When Sn2NiAuAg4 in P-4m2 (on the lattice of Ag4CuNiSn2) is calculated with PBE (remark: doubtful), the density of states at the Fermi level is 0.396 states/eV per atom.
In the lab, unstrained TiBaO3 (Pm-3m) shows a band gap of 3.41 eV (thermal gap from high-temperature equilibrium conductivity (above 600 C), conductivity minimum vs PO2). We ran GW (G0W0 from PBEsol) on cubic perovskite TiBaO3 (+4.5% uniaxial strain along [001], other dimensions held) and found that its calculated energy band gap is 2.96 eV.
Measurements on Co2Si (Pnma) at ambient pressure find a volume of 10.89 Å³/atom (diffraction). When Co2Si in P-62m (at 5 GPa) is calculated with PBEsol, the volume is 10.6 Å³ per atom.
We ran PBE+D3(BJ) on Se in P3121 (+3% biaxial strain in the (0001) plane) and found that its lowest ω_opt(Γ) (< 0 if imaginary) is 117.9 cm-1.
We ran PBEsol on BiNaF2Br2 in P4mm (-1% biaxial strain in the (001) plane) and found that its volume is 19.2 Å³ per atom.
When ZrSb2 in Fddd (-0.75% biaxial strain in the (100) plane) is calculated with MACE-MPA-0 (machine-learned potential), the E_strained − E_unstrained is 1.476 meV/atom and the average in-plane stress (tensile positive) is -1.405 GPa.
When In in Pm-3m is calculated with PBE, the DOS within ~0.2 eV of E_F is 0.562 states/eV per atom, the average electron speed at the Fermi level is 12.97 10⁵ m/s, the stiffness matrix element C11 is 79.45 GPa, the stiffness matrix element C12 is 10.30 GPa and the stiffness matrix element C44 is -5.77 GPa.
We ran MACE-MPA-0 (machine-learned potential) on CrLiAsCl in P3m1 (remark: without LO-TO splitting) and found that its top zone-centre optical mode is 273 cm-1.